DFT results

Experimentally, PtAl2 (Fm-3m) has a density of 7.963 g/cm³ (X-ray) and a = 5.92 Å (cF12). Calculations on fluorite-type platinum dialuminide (Fm-3m, no. 225) with GGA-PBE yield a density of 7.848 g cm⁻³, an average nearest-neighbor distance of 2.577 Å, an a-axis length of 5.951 Å and an Al-site bond length averaged over the 4 nearest neighbours of 2.577 Å.
With r²SCAN, we obtain for Al4PAs3 (I-42m, no. 121) a density of 3.395 g cm⁻³, an average nearest-neighbor distance of 2.410 Å, an a-axis length of 5.625 Å, a unit-cell edge length c of 11.25 Å and an Al-site bond length averaged over the 4 nearest neighbours of 2.436 Å.
Calculations on TlAgNiF4 (I4mm, no. 107) with GGA-PBEsol yield a density of 7.350 g cm⁻³, an average nearest-neighbor distance of 2.125 Å, an a-axis length of 3.979 Å, a unit-cell edge length c of 12.75 Å and an Ag-site bond length averaged over the 9 nearest neighbours of 2.697 Å.
With GGA-PBE, we obtain for GeSiO4 (C2) (at 12 GPa) a density of 3.743 g cm⁻³, an average nearest-neighbor distance of 1.642 Å, a minimum first-shell coordination distance d_min of Si of 1.599 Å, a longest center-to-vertex distance in the Si coordination polyhedron of 1.635 Å and a relative volume change of -24.48 %.
With GGA-PBEsol, we obtain for Al5Sb4As (I-4) a density of 4.165 g cm⁻³, an average nearest-neighbor distance of 2.568 Å, an a-axis length of 9.576 Å, a unit-cell edge length c of 6.059 Å and a Sb-site bond length averaged over the 4 nearest neighbours of 2.661 Å.
Calculations on YGa2N3 (Immm) with GGA-PBE yield a density of 6.450 g cm⁻³, an average nearest-neighbor distance of 2.148 Å, an a-axis length of 3.150 Å, a length of lattice vector b of 4.721 Å, a unit-cell edge length c of 9.360 Å and a Ga-site bond length averaged over the 6 nearest neighbours of 2.227 Å.
Calculations on Ag12Sn3Sb (Pmm2) with r²SCAN yield a density of 9.695 g cm⁻³, an average nearest-neighbor distance of 2.949 Å, an a-axis length of 6.050 Å, a length of lattice vector b of 9.617 Å, a unit-cell edge length c of 5.217 Å and an Ag-site bond length averaged over the 12 nearest neighbours of 2.992 Å.
With GGA-PBEsol, we obtain for GaIn2BN4 (Pm) a density of 6.555 g cm⁻³, an average nearest-neighbor distance of 1.806 Å, an a-axis length of 5.099 Å, a length of lattice vector b of 3.195 Å, a unit-cell edge length c of 5.694 Å and an angle β between the conventional lattice vectors a and c of 90.74 deg.
Measurements on AlTaO4 (alumotantite, Pbcn) find a density of 7.47 g/cm³. With GGA-PBE, we obtain for aluminum tantalate (P1, no. 1) (Cm order with 62% unlike pairs) a density of 5.890 g cm⁻³ and an average nearest-neighbor distance of 1.822 Å.
With GGA-PBE, we obtain for Na2Li2Se3O (P3m1, no. 156) a density of 3.166 g cm⁻³, an average nearest-neighbor distance of 2.494 Å, an a-axis length of 4.389 Å, a unit-cell edge length c of 9.834 Å and an average O-site bond length (first coordination sphere) of 1.874 Å.
Experiment gives InNbO4 (P2/c) a = 4.836, b = 5.771, c = 5.144 Å (powder X-ray diffraction, on the paper's own axes). Calculations on indium niobate (P2/c, no. 13) with r²SCAN yield a density of 6.218 g cm⁻³, an average nearest-neighbor distance of 1.955 Å, an a-axis length of 4.858 Å, a length of lattice vector b of 5.798 Å, a unit-cell edge length c of 5.154 Å and an angle β between the conventional lattice vectors a and c of 91.02 deg.
Calculations on Au2CuAl (I-4m2) with GGA-PBEsol yield a density of 13.50 g cm⁻³, an average nearest-neighbor distance of 2.688 Å, an a-axis length of 3.801 Å, a unit-cell edge length c of 8.251 Å and an Au-site bond length averaged over the 12 nearest neighbours of 2.766 Å.
With GGA-PBE, we obtain for Ba3SrO2Br4 (Cm) a density of 4.416 g cm⁻³, an average nearest-neighbor distance of 2.788 Å, an a-axis length of 14.68 Å, a length of lattice vector b of 6.656 Å, a unit-cell edge length c of 7.494 Å and an angle β between the conventional lattice vectors a and c of 119.1 deg.
With GGA-PBEsol, we obtain for InAlO3 (P63/mmc, no. 194) a density of 5.783 g cm⁻³, an average nearest-neighbor distance of 1.938 Å, an a-axis length of 3.253 Å, a unit-cell edge length c of 11.89 Å and an Al-site bond length averaged over the 5 nearest neighbours of 1.880 Å.
Calculations on AgEuHfWO6 (F-43m, no. 216) with GGA-PBEsol yield a density of 9.353 g cm⁻³, an average nearest-neighbor distance of 2.127 Å, an a-axis length of 7.990 Å and an Ag-site bond length averaged over the 12 nearest neighbours of 2.825 Å.
With GGA-PBEsol, we obtain for In4GaAlAs6 (P3m1, no. 156) a density of 5.283 g cm⁻³, an average nearest-neighbor distance of 2.551 Å, an a-axis length of 4.193 Å, a unit-cell edge length c of 20.75 Å and an average As-site bond length (first coordination sphere) of 2.575 Å.
Experimentally, NbAl3 (I4/mmm) has a = 3.841, c = 8.641 Å. Experimentally, NbAl3 (DO22, I4/mmm) has a density of 4.5 g/cm³ (approximate). Calculations on D022 niobium trialuminide with GGA-PBE yield a density of 4.512 g cm⁻³, an average nearest-neighbor distance of 2.723 Å, an a-axis length of 3.850 Å, a unit-cell edge length c of 8.631 Å and a Nb-site bond length averaged over the 12 nearest neighbours of 2.835 Å.
Calculations on Sr2Sn2Se3Te3 (Cm) with GGA-PBEsol yield a density of 5.472 g cm⁻³, an average nearest-neighbor distance of 2.844 Å, an a-axis length of 16.24 Å, a length of lattice vector b of 5.236 Å, a unit-cell edge length c of 7.493 Å and an angle β between the conventional lattice vectors a and c of 100.5 deg.
Calculations on NaSc2AgO4 (C2/m, no. 12) with GGA-PBE yield a density of 4.700 g cm⁻³, an average nearest-neighbor distance of 2.182 Å, an a-axis length of 11.65 Å, a length of lattice vector b of 3.226 Å, a unit-cell edge length c of 5.543 Å and an angle β between the conventional lattice vectors a and c of 105.1 deg.
With GGA-PBE, we obtain for AgZr2 (Cmcm, no. 63) a density of 7.644 g cm⁻³, an average nearest-neighbor distance of 3.035 Å, an a-axis length of 4.270 Å, a length of lattice vector b of 13.64 Å and a unit-cell edge length c of 4.332 Å.
Calculations on CdZnGeO4 (Imma, no. 74) with GGA-PBEsol yield a density of 6.510 g cm⁻³, an average nearest-neighbor distance of 1.900 Å, an a-axis length of 6.025 Å, a length of lattice vector b of 6.218 Å, a unit-cell edge length c of 8.563 Å and a Ge-site bond length averaged over the 4 nearest neighbours of 1.794 Å.
Calculations on RuPbS4 (Cmmm, no. 65) with GGA-PBEsol yield a density of 5.648 g cm⁻³, an average nearest-neighbor distance of 2.387 Å, an a-axis length of 8.137 Å, a length of lattice vector b of 8.193 Å, a unit-cell edge length c of 3.850 Å and a Pb-site bond length averaged over the 6 nearest neighbours of 2.644 Å.
With PBE+D3(BJ), we obtain for HfPtSe2Te2 (Pm) a density of 8.923 g cm⁻³, an average nearest-neighbor distance of 2.623 Å, an a-axis length of 6.130 Å, a length of lattice vector b of 3.837 Å, a unit-cell edge length c of 6.226 Å and an angle β between the conventional lattice vectors a and c of 91.15 deg.
Calculations on Nb2TaRu3 (P4/mmm, no. 123) with GGA-PBE yield a density of 11.58 g cm⁻³, an average nearest-neighbor distance of 2.726 Å, an a-axis length of 3.060 Å, a unit-cell edge length c of 10.26 Å and a Nb-site bond length averaged over the 8 nearest neighbours of 2.791 Å.
Calculations on Ga2PSb (R3m, no. 160) with GGA-PBEsol yield a density of 5.020 g cm⁻³, an average nearest-neighbor distance of 2.431 Å, an a-axis length of 4.082 Å, a unit-cell edge length c of 20.09 Å and a P-site bond length averaged over the 4 nearest neighbours of 2.430 Å.
As measured, InN (F-43m) has a density of 6.97 g/cm³ (cubic, X-ray) and a = 4.98 Å (cubic, 300 K). With GGA-PBEsol, we obtain for InN (F-43m) a density of 6.936 g cm⁻³, an average nearest-neighbor distance of 2.156 Å, an a-axis length of 4.978 Å and a N-site bond length averaged over the 4 nearest neighbours of 2.156 Å.
Calculations on TiWO5 (Amm2, no. 38) with GGA-PBEsol yield a density of 5.715 g cm⁻³, an average nearest-neighbor distance of 1.883 Å, an a-axis length of 3.761 Å, a length of lattice vector b of 3.801 Å, a unit-cell edge length c of 12.67 Å and a Ti-site bond length averaged over the 5 nearest neighbours of 1.933 Å.
Measurements on unstrained CsAu (CsCl type, Pm-3m) find a density of 7.065 g/cm³. With GGA-PBE, we obtain for CsCl-type cesium auride (Pm-3m, no. 221) (-1% uniaxial strain along [110]) a density of 6.588 g cm⁻³, an average nearest-neighbor distance of 3.764 Å, a minimum first-shell coordination distance d_min of Cs of 3.764 Å, a longest center-to-vertex distance in the Cs coordination polyhedron of 3.796 Å and a ⟨ε_⊥⟩ of 0.260 %.
Calculations on Rb3InO2 (R-3c) with GGA-PBE yield a density of 3.333 g cm⁻³, an average nearest-neighbor distance of 2.494 Å, an a-axis length of 9.333 Å, a unit-cell edge length c of 15.98 Å and an In-site bond length averaged over the 2 nearest neighbours of 2.169 Å.
Experiment gives ZrReSi (P-62m) c = 3.457 Å. With r²SCAN, we obtain for ZrReSi (P-62m, no. 189) a density of 10.55 g cm⁻³, an average nearest-neighbor distance of 2.592 Å, an a-axis length of 6.974 Å, a unit-cell edge length c of 3.425 Å and a Re-site bond length averaged over the 12 nearest neighbours of 2.853 Å.
Calculations on Cs3NbAl2Si3 (P-62m) with GGA-PBE yield a density of 3.398 g cm⁻³, an average nearest-neighbor distance of 3.001 Å, an a-axis length of 7.493 Å, a unit-cell edge length c of 6.329 Å and a Si-site bond length averaged over the 3 nearest neighbours of 2.498 Å.
Experimentally, Ba2OBr2 (Ibam) has a = 7.269, b = 13.004, c = 6.586 Å (re-indexed published powder X-ray pattern, on the paper's own axes). Calculations on Ba2OBr2 (Ibam, no. 72) with LDA yield a density of 5.160 g cm⁻³, an average nearest-neighbor distance of 2.774 Å, an a-axis length of 7.027 Å, a length of lattice vector b of 12.83 Å, a unit-cell edge length c of 6.433 Å and a Br-site bond length averaged over the 10 nearest neighbours of 3.533 Å.